Computed values

formula	space group	system	experimental value	method	remark	result
TiSnSe4	P-1	In substituting for Sn, 1 in 4	-	r2SCAN+D3(BJ)	-	substitution energy 0.10 eV
ramsdellite TiO2	Pnma	point defect Ge_O (site 2 of 2), 1 in 16	undoped TiO2 (I41/amd): band gap = 3.4 eV	DFT-HSE06	-	calculated width of the largest electronic gap close to E_F 2.337 eV; calculated HOMO-LUMO gap 0.232 eV; net μ_spin per cell 2 Bohr magnetons; largest single-site spin moment (m_max) 0.720 Bohr magnetons
trigonal Mg2SiO4	P-3m1	point defect C_O (site 1 of 2), 1 in 24	-	optB86b-vdW	doubtful: it includes the strain energy of another functional's geometry	substitution energy 9.27 eV
monoclinic Cs2SiH2F4(010) slab	C2/m	5.9 Å film	-	DFT-PBEsol	-	electron affinity χ 1.30 eV
orthorhombic ordered ZnGa1.5Al1.5	Immm	-	-	vdW-DF3-opt2	doubtful	DOS within ~0.2 eV of E_F 0.326 states/eV per atom
cubic HfCo2	Fd-3m	point defect Fe_Co, 1 in 16	-	PET-OMat-S (machine-learned potential)	-	substitution energy 0.07 eV
BeCd2SeTe2	Imm2	(010) surface, 6.4 Å film	-	DFT-HSE06	-	calculated band gap 1.70 eV
orthorhombic ordered Mg0.5Zn1.5LaAl2	C222	-	-	r2SCAN+SOC	-	DOS within ~0.4 eV of E_F 0.313 states/eV per atom
Ti3Pt3Ge2Si	Imm2	(100) surface, 8.3 Å film	-	WC	-	electron affinity χ 3.92 eV
rhombohedral Zr3N	R-3c	-	-	MACE-MPA-0 (machine-learned potential)	without LO-TO splitting	top zone-centre optical mode 471 cm-1
tetragonal Ag3Te(100) slab	I4/mmm	6.4 Å film	-	DFT-PBEsol	-	vacuum work function 4.60 eV
cubic ScAgCuAl	F-43m	point defect Pb_Al, 1 in 8	-	DFT-r2SCAN	-	lattice parameter along the a axis 6.420 Å; average of the 8 shortest interatomic distances from the doping site 2.919 Å; relative variation of the volume per atom 1.928 %
monoclinic CaPS3	P2_1/c	point defect Sb_S (site 2 of 3), 1 in 24	-	DFT-r2SCAN	doubtful: differences from other cells or methods may come from unequal k-meshes, smearings or other settings	largest single-site spin moment (m_max) 0.282 Bohr magnetons
tetragonal Sr2Pt4CuAl3	P-4m2	point defect Zn_Al (4-fold site), 1 in 12	-	DFT (LDA)	doubtful: it includes the strain energy of another functional's geometry	substitution energy 0.78 eV
orthorhombic Mg2Au3Ag3	Immm	-	-	DFT-PBEsol	-	calculated band gap 0.00 eV
monoclinic ordered GaAs0.5Sb0.5(100) slab	P2_1	11.4 Å film	-	DFT-PBEsol	-	surface energy σ 0.44 J/m²
Mg4La2IrRh	Amm2	-	-	DFT-r2SCAN	-	volume per atom 22.9 Å^3/atom
trigonal Na3MoCl6	P-31c	point defect Nb_Mo, 1 in 4	-	DFT-HSE06	doubtful	largest single-site spin moment (m_max) 2.552 Bohr magnetons
stannite-type Cu2ZnSnS4	-	point defect Pt_Cu, 1 in 10	-	DFT-PBEsol	-	calculated HOMO-LUMO gap 0.000 eV
rhombohedral Hf3SSe2Te3	R3	-	-	rev-vdW-DF2	-	DOS within ~0.2 eV of E_F 0.219 states/eV per atom
YRe4Si2	P42/mnm	-	-	DFT-HSE06	-	calculated band gap 0.00 eV
trigonal ordered SnS0.75Se0.25Te	P3m1	point defect Al_Sn (site 1 of 4), 1 in 12	-	r2SCAN+D3(BJ)	-	DOS within ~0.4 eV of E_F 0.289 states/eV per atom
tetragonal TiTa2Sb	P4_2/mmc	point defect Mo_Ti, 1 in 8	-	SevenNet-0 (machine-learned potential)	-	substitution energy 0.48 eV
TiMoS2Se2	P3m1	P substituting for S (next to 3 Ti), 1 in 8	-	DFT-r2SCAN	doubtful: it includes the strain energy of another functional's geometry	substitution energy 2.32 eV